First-principles data

A (001)-oriented slab of LuVO4 (lutetium orthovanadate) (thickness ≈ 8 Å, indices referred to the ordered cell) was studied in HSE12s, where its computed min. direct gap equals 4.280 eV.

Experimentally, YBiO3 (defective fluorite-type cubic, Fm-3m) has a smallest direct gap of 3.6 eV (film, spectroscopic ellipsometry and optical transmission). Within LDA, YBiO3 in R-3 is found to have a computed min. direct gap of 2.790 eV.

a (010)-oriented ZrSSe surface in Pnma (film thickness 3.8 Å) was studied in TASK, where its computed min. direct gap equals 2.370 eV.

Within r²SCAN+rVV10, Cs2NiPo2 in Immm is found to have a computed min. direct gap of 0.840 eV.